Simulation summary

Hg1 Se1 Te1 Zn1(11$\bar{2}$0) surface (space group P3m1), 4.3 Å thick by PBEsol -> E$_{vac}$ − E$_{CBM}$ 3.61 eV
Lu2Si2O7 (space group C2/m), Sc substituting for Lu, 16.7% Sc by r2SCAN -> theoretical largest gap near E$_F$ 5.339 eV, theoretical HOMO-LUMO gap 5.339 eV; vs expt.: undoped Lu2Si2O7 (C2/m): optical gap 7.15 eV (10 K, exciton peak in synchrotron VUV luminescence excitation)
Rb2ScInCl6 (space group R-3), neutral Cl interstitial, 30-atom cell by r2SCAN+D3(BJ)-ATM -> total magnetic moment per cell 1 μB, largest atomic spin magnetic moment 0.296 μB
Ca1 Ir1 Y1, (110) thin film, ≈7 Å thick, Ca → La substitution at the outermost Ca sites by vdW-DF2 -> near-Fermi-level density of states (DOS, window half-width ≈ 0.2 eV) 1.195 states/eV per atom
Pb1 Se2 Sn2 Te1 (space group P3m1) by r2SCAN -> electron band mass 0.34 m_e
Pd2 S1 Se2 Te1(100) surface (space group P2$_1$), 12.2 Å thick by rev-vdW-DF2 -> near-Fermi-level density of states (DOS, window half-width ≈ 0.2 eV) 0.383 states/eV per atom
Al6 As3 In1 P4 (space group R3m), S atom occupying a P lattice site (site 3 of 4), 1 out of 12 by PBEsol+D3 (remark: doubtful) -> total magnetic moment per cell 0.434 μB, largest atomic spin magnetic moment 0.043 μB
Al6 As1 P5 (space group C222) by r2SCAN -> length of lattice vector a 5.511 Å, lattice constant b 16.53 Å, c-axis length 5.511 Å
TiCo2NiSi2 (space group P21/m) by MACE-MPA-0 (machine-learned potential) -> atomic volume 12.0 Å³ per atom
ordered Sn$_{0.3125}$Ge$_{0.3125}$Si$_{0.375}$ (space group P1), neutral Sn vacancy (site 3 of 5), 32-atom cell, chemical potentials of the pure elements by SCAN+rVV10 (remark: doubtful: it includes the strain energy of another functional's geometry) -> ΔE$_f$ 1.77 eV
Y5Ge3 (space group P63/mcm), Pd substituting for Ge, 1 in 12 by r2SCAN+SOC (remark: doubtful: it includes the strain energy of another functional's geometry) -> energy of substitution 1.16 eV
V2TiMoS8 (space group Pmm2), Cd substituting for V (site 2 of 2), 1 in 4 by rMS-RPBEl -> near-Fermi-level density of states (DOS, window half-width ≈ 0.4 eV) 0.426 states/eV per atom, spin polarisation near the Fermi level 40.67 %, total magnetic moment per cell 5.258 μB, largest atomic spin magnetic moment 1.012 μB
Al4 La1 Nb2(100) surface (space group I4/mmm), 10.5 Å thick by PBEsol -> surface formation energy 1.69 J m⁻²
Cu1 Ni1 P2 Sr1 (space group I$\bar{4}$m2), Ag atom occupying a Ni lattice site, 1 out of 5 by PBEsol -> near-Fermi-level density of states (DOS, window half-width ≈ 0.4 eV) 0.280 states/eV per atom
Hf5 Te4(110) surface (space group I4/m), 22.5 Å thick by r2SCAN -> average nearest-neighbor distance 2.902 Å, height difference between the highest and lowest nuclei in the film 20.30 Å, shortest interatomic distance d$_{min}$ 2.865 Å
Mo3 Si3 Ti2(010) surface (space group Ibam), 9.7 Å thick by r2SCAN -> near-Fermi-level density of states (DOS, window half-width ≈ 0.2 eV) 0.680 states/eV per atom